Computed values

MoNbSe6V2 (R3, rhombohedral) was studied in PBE (remark: doubtful), where its calculated band gap equals 0.0 eV. Ga2O6PbZn (P-6m2, hexagonal) was studied in r2SCAN, where its atomic volume equals 12 Å³/atom. Within MACE-MPA-0 (machine-learned potential), Cd2O3Zn (Immm, orthorhombic) (remark: without LO-TO splitting) is found to have a highest phonon wavenumber at q = 0 (without LO–TO splitting) of 408 cm⁻¹. In3Pt2Zn (R3m, rhombohedral) was studied in WC, where its atomic volume equals 21 Å³/atom. Within LDA, HfWN2 (P-6m2) (+6.75% shear strain between [0001] and [11-20]) is found to have a mean density of states in a window of roughly ±0.2 eV centred on EF of 0.182 states/eV per atom, an avg. Fermi velocity vF of 2.600 10⁵ m/s, a strain-induced change in total energy of 32.45 meV atom⁻¹ and a tangential stress of 14.33 GPa. Within vdW-DF-cx, antimony telluride (R-3m, rhombohedral) (remark: without LO-TO splitting) is found to have a highest phonon wavenumber at q = 0 (without LO–TO splitting) of 165 cm⁻¹. As measured, it has a highest zone-centre phonon of 165 cm⁻¹ (rhombohedral, Raman spectroscopy). Within LDA, IPSn (P3m1, trigonal) is found to have a calculated band gap of 0.0 eV. Within r2SCAN, Mn4Ti2VW (R-3m, rhombohedral) (remark: doubtful) is found to have a mean density of states in a window of roughly ±0.2 eV centred on EF of 0.406 states/eV per atom, a DOS spin polarization near EF of -56.65 % and a largest on-site spin moment of 0.765 μB. Within rev-vdW-DF2, GeSb2Se4 (I-4m2, tetragonal) is found to have a ΔHf of -0.2 eV atom⁻¹. stannous fluoride (P4_12_12, tetragonal) (-1.6% uniaxial strain along [100]) was studied in PBE, where its strain-induced change in total energy equals 0.124 meV atom⁻¹ and its longitudinal stress in uniaxial tension (+) or compression (−) equals -0.115 GPa. Within PBE, KLaBiTaO6 (P4mm) is found to have an electron effective mass of 0.38 m_e. AuZn (R-3m, rhombohedral) was studied in PBEsol, where its atomic volume equals 16 Å³/atom. In experiments on AuZn (Pm-3m), the volume is 16.23 Å³/atom (diffraction).